{"compound": "phenacite-type Ge3N4", "system": "rhodium dopant on a germanium site, sublattice concentration 1/18", "method": "M11", "calculated width of the largest electronic gap close to EF [eV]": 7.436, "calculated energy gap between occupied and unoccupied states [eV]": 7.436, "total spin moment per cell [Bohr magnetons]": 1, "maximum local spin moment [Bohr magnetons]": 0.590}
{"compound": "AgNa2P", "space_group": "Cmcm", "system": "neutral hydrogen interstitial, supercell of 32 atoms", "method": "hybrid DFT (HSE06)", "calculated width of the largest electronic gap close to EF [eV]": 1.135, "calculated energy gap between occupied and unoccupied states [eV]": 0.000}
{"compound": "Cr4ZnMnS8", "space_group": "F-43m", "system": "neutral zinc on the chromium site, supercell of 28 atoms", "method": "hybrid DFT (HSE06)", "remark": "doubtful: the moment doesn't fit the electron count, so bands are partly filled on this k-mesh", "calculated width of the largest electronic gap close to EF [eV]": 1.602, "calculated energy gap between occupied and unoccupied states [eV]": 0.000, "total spin moment per cell [Bohr magnetons]": 11.5, "maximum local spin moment [Bohr magnetons]": 4.358}
{"compound": "AcFBrI", "system": "S substituting for F in a sheet, 1 in 9", "method": "HISS", "calculated width of the largest electronic gap close to EF [eV]": 2.725, "calculated energy gap between occupied and unoccupied states [eV]": 1.996, "total spin moment per cell [Bohr magnetons]": 1, "maximum local spin moment [Bohr magnetons]": 0.647}
{"compound": "Ga2Na2O2SSe", "space_group": "Pm", "method": "WC", "calculated width of the largest electronic gap close to EF [eV]": 2.405, "calculated energy gap between occupied and unoccupied states [eV]": 2.405}
{"compound": "ScLu3O6", "space_group": "R-3", "method": "DD-r²SCANH", "calculated width of the largest electronic gap close to EF [eV]": 6.831, "calculated energy gap between occupied and unoccupied states [eV]": 6.831}
{"compound": "gamma-Ni2SiO4", "system": "magnesium dopant on a nickel site, sublattice concentration 1/8", "method": "hybrid DFT (HSE06)", "calculated width of the largest electronic gap close to EF [eV]": 4.607, "calculated energy gap between occupied and unoccupied states [eV]": 4.607, "total spin moment per cell [Bohr magnetons]": 14, "maximum local spin moment [Bohr magnetons]": 1.742}
{"compound": "In2Si2O7", "space_group": "C2/m", "system": "Ru substituting for In, 1 in 6", "method": "DD-r²SCANH", "calculated width of the largest electronic gap close to EF [eV]": 4.505, "calculated energy gap between occupied and unoccupied states [eV]": 4.505, "total spin moment per cell [Bohr magnetons]": 1, "maximum local spin moment [Bohr magnetons]": 0.755}
{"compound": "Ag2HgO4", "space_group": "I41/a", "system": "Cu substituting for Ag, 1 in 8", "method": "DFT (r2SCAN)", "calculated width of the largest electronic gap close to EF [eV]": 0.851, "calculated energy gap between occupied and unoccupied states [eV]": 0.851}
{"compound": "monoclinic InVO4", "space_group": "C2/m", "method": "DSH", "calculated width of the largest electronic gap close to EF [eV]": 6.163, "calculated energy gap between occupied and unoccupied states [eV]": 6.163}
{"compound": "CuSr2B2O6", "space_group": "P21/c", "system": "neutral copper on the strontium site, supercell of 44 atoms", "method": "DFT (r2SCAN)", "calculated width of the largest electronic gap close to EF [eV]": 1.851, "calculated energy gap between occupied and unoccupied states [eV]": 0.551}
{"compound": "Ti2PtNiSi2", "space_group": "R3m", "system": "neutral Pt-on-Ti antisite (10-fold site), 24-atom cell", "method": "hybrid DFT (HSE06)", "calculated width of the largest electronic gap close to EF [eV]": 0.710, "calculated energy gap between occupied and unoccupied states [eV]": 0.000}
{"compound": "Dion–Jacobson phase Nb3Sr2CsO10", "system": "tantalum dopant on a niobium site (6-fold site), sublattice concentration 1/6", "method": "hybrid DFT (HSE06)", "calculated width of the largest electronic gap close to EF [eV]": 3.188, "calculated energy gap between occupied and unoccupied states [eV]": 3.188}
{"compound": "Mo4S2Se5Te", "space_group": "Pm", "system": "V substituting for Mo (next to 2 S, 3 Se and 1 Te), 1 in 16", "method": "rev-vdW-DF2", "calculated width of the largest electronic gap close to EF [eV]": 0.459, "calculated energy gap between occupied and unoccupied states [eV]": 0.000}
{"compound": "Bi2Se2Te", "system": "sulfur dopant on a selenium site (6-fold site) in a sheet, sublattice concentration 1/14", "method": "N12-SX", "calculated width of the largest electronic gap close to EF [eV]": 1.557, "calculated energy gap between occupied and unoccupied states [eV]": 1.557}
{"compound": "1T-PtS2", "space_group": "P-3m1", "method": "HSE06+D3(BJ)", "remark": "doubtful: it relaxed to a cell whose proportions differ from the given one's by over 8%", "calculated width of the largest electronic gap close to EF [eV]": 0.664, "calculated energy gap between occupied and unoccupied states [eV]": 0.664, "lab value": "band gap = 0.7 eV (powder, quoted from Hulliger)"}
{"compound": "Ti2Zr3S10", "space_group": "P-1", "system": "phosphorus dopant on a sulfur site (site 3 of 5), sublattice concentration 1/20", "method": "HSE06+D3(BJ)", "calculated width of the largest electronic gap close to EF [eV]": 0.714, "calculated energy gap between occupied and unoccupied states [eV]": 0.000}
{"compound": "Bi2AgS3F", "space_group": "P21/m", "method": "hybrid DFT (HSE06)", "remark": "doubtful: it relaxed to a cell whose proportions differ from the given one's by over 8%", "calculated width of the largest electronic gap close to EF [eV]": 1.718, "calculated energy gap between occupied and unoccupied states [eV]": 1.718}
{"compound": "ScSbSe3", "system": "Cd substituting for Sb in a sheet, 1 in 4", "method": "DFT-PBEsol", "calculated width of the largest electronic gap close to EF [eV]": 0.998, "calculated energy gap between occupied and unoccupied states [eV]": 0.000}
{"compound": "CsSrF3", "space_group": "P4/mbm", "system": "neutral F vacancy (2-fold site), 30-atom cell", "method": "hybrid DFT (HSE06)", "calculated width of the largest electronic gap close to EF [eV]": 6.232, "calculated energy gap between occupied and unoccupied states [eV]": 1.181, "total spin moment per cell [Bohr magnetons]": 1, "maximum local spin moment [Bohr magnetons]": 0.027}
{"compound": "FeLa2LiO6", "space_group": "R-3", "system": "vanadium dopant on an iron site, sublattice concentration 1/4", "method": "HISS", "remark": "not the ground state", "calculated width of the largest electronic gap close to EF [eV]": 2.861, "calculated energy gap between occupied and unoccupied states [eV]": 2.861, "total spin moment per cell [Bohr magnetons]": 9, "maximum local spin moment [Bohr magnetons]": 2.852}
{"compound": "calcium titanate-type Al2MgO4", "system": "indium dopant on an aluminum site, sublattice concentration 1/12", "method": "DD-PBE0", "calculated width of the largest electronic gap close to EF [eV]": 8.018, "calculated energy gap between occupied and unoccupied states [eV]": 8.018}
{"compound": "InMgF5", "space_group": "C2/c", "system": "neutral fluorine vacancy (site 1 of 3), supercell of 28 atoms", "method": "hybrid DFT (HSE06)", "calculated width of the largest electronic gap close to EF [eV]": 4.154, "calculated energy gap between occupied and unoccupied states [eV]": 1.320, "total spin moment per cell [Bohr magnetons]": 1}
{"compound": "sigma-Ni2P2O7", "space_group": "P21/c", "system": "neutral phosphorus vacancy, supercell of 44 atoms", "method": "hybrid DFT (HSE06)", "remark": "not the ground state; doubtful", "calculated width of the largest electronic gap close to EF [eV]": 1.018}